Simulation summary

* Gd8RhTa7O32 (gadolinium rhodium tantalum oxide) in P1: DFT (r2SCAN) average volume per atom 13 A^3/atom
* Cd6Zr7Tc(BO3)14 in R-3: DFT (r2SCAN) average volume per atom 11 A^3/atom
* ScZr3Si5Sb in Cmcm: DFT (r2SCAN) average volume per atom 18 A^3/atom
* BaHf20Se12 in P2/m: DFT (r2SCAN) average volume per atom 22 A^3/atom
* Ti5Sn4 in P63/mcm: DFT (r2SCAN) average volume per atom 19 A^3/atom
* CsTi6O6N3 in P-31m: DFT (r2SCAN) average volume per atom 14 A^3/atom
* LaAgBi22Al8O48 in Pm: r2SCANh average volume per atom 15 A^3/atom
* digallium trisulfide (Ga2S3) in Imm2: r2SCAN+rVV10 average volume per atom 30 A^3/atom [expt.: Ga2S3 (Cc): volume 21.34 Å³/atom (294 K, diffraction)]
* Mg2Ti5C2N5 in Immm: DFT (r2SCAN) average volume per atom 10 A^3/atom
* Pd6Cu2AsS in P2: hybrid DFT (HSE06) average volume per atom 15 A^3/atom
* BaZrAs2 in R-3m: DFT (r2SCAN) average volume per atom 27 A^3/atom
* Ba2AlSe3 (barium aluminum selenide) in R-3c: r2SCAN+rVV10 average volume per atom 32 A^3/atom
* Ag2MgSiSe4 in I-4: r2SCAN+rVV10 average volume per atom 25 A^3/atom
* Ba3SnO5 (barium tin oxide) in I4/mcm: DFT (r2SCAN) average volume per atom 18 A^3/atom
* Ca15PdO16 (calcium palladium oxide) in P4_2/mmc: r2SCAN0 average volume per atom 12 A^3/atom
* Cs2Rb6K6Si4Te3F24 in R-3m: DFT (r2SCAN) average volume per atom 23 A^3/atom